ScInAsCl [R3m, No. 160], under 8 GPa by rev-vdW-DF2 (remark: without LO-TO splitting) => highest-frequency Γ mode without LO–TO splitting 407 1/cm
Cu6PtRh [P-6m2, No. 187] by MACE-MPA-0 (machine-learned potential) (remark: without LO-TO splitting) => highest-frequency Γ mode without LO–TO splitting 232 1/cm
KAsO2 [Pbcm, No. 57], +1% biaxial strain parallel to (100) by DFT (PBEsol) (remark: without LO-TO splitting) => highest-frequency Γ mode without LO–TO splitting 823 1/cm
La2ZnP2Te [P-6m2, No. 187] by PET-OMat-S (machine-learned potential) (remark: without LO-TO splitting) => highest-frequency Γ mode without LO–TO splitting 423 1/cm
Al2ScYO6 [P-3m1, No. 164] by SevenNet-l3i5 (machine-learned potential) (remark: without LO-TO splitting) => highest-frequency Γ mode without LO–TO splitting 752 1/cm
α-MoTe2, +2.4% axial strain in the [1-100] direction by rVV10 (remark: without LO-TO splitting) => highest-frequency Γ mode without LO–TO splitting 271 1/cm [lab value: unstrained MoTe2 (P63/mmc): highest zone-centre phonon 290 cm⁻¹ (micro-Raman)]
GaS, free-standing 2D crystal by DFT (r2SCAN) (remark: without LO-TO splitting) => highest-frequency Γ mode without LO–TO splitting 374 1/cm
Sb2Te3 [R-3m, No. 166], under 2 GPa by PBE+D3 (remark: without LO-TO splitting) => highest-frequency Γ mode without LO–TO splitting 165 1/cm [lab value: Sb2Te3 (rhombohedral, R-3m) at ambient pressure: highest zone-centre phonon 165 cm⁻¹ (Raman spectroscopy)]